Computed values

crystal	space group	case	functional	remark	result	lab value
hexagonal ReMo2NbS8	P-6m2	+1.6% biaxial strain parallel to (0001)	PBE+D3(BJ)	-	lattice constant a 3.254 Å; lattice constant c 23.63 Å; density 5.575 g/cm³; mean distance to the nearest neighbour 2.422 Å; shortest distance from S to its first shell of neighbours 2.389 Å; longest distance from S to its first shell of neighbours 2.455 Å	-
tetragonal NbFeBa2O6	I4/mmm	-	r²SCAN	-	magnetic moment 0.50 μB/atom	-
monoclinic PbCu2O2	C2/c	-	GGA-PBE	-	volume 15.8 Å³/atom	volume 15.08 Å³/atom (diffraction)
cubic AlCsO2	Fd-3m	-	HSE06@PBE	-	calculated band gap 6.22 eV	-
hexagonal ordered Hf0.5Zr0.5	P-6m2	(0001) biaxial strain, ε∥ = +3%, ε⊥ = 0	GGA-PBE	without LO-TO splitting	highest zone-center phonon 116 cm-1	-
orthorhombic TaTiSiGe	Pmm2	+1% uniaxial strain parallel to [010]	PET-OMat-S (machine-learned potential)	-	energy relative to the unstrained cell 0.257 meV/atom; uniaxial stress, positive in tension 0.519 GPa	-
tetragonal Ga2TlP3	I-4m2	-	DFT-LDA	-	volume 21.9 Å³/atom	-
CdBe3SSe3	R3m	-	DFT-LDA	-	hole mass (harmonic mean over directions) 0.468 m_e; shear modulus (Hill average) 37.72 GPa; Young's modulus (Hill average) 97.56 GPa; elastic constant C11 131.9 GPa; elastic constant C12 50.38 GPa	-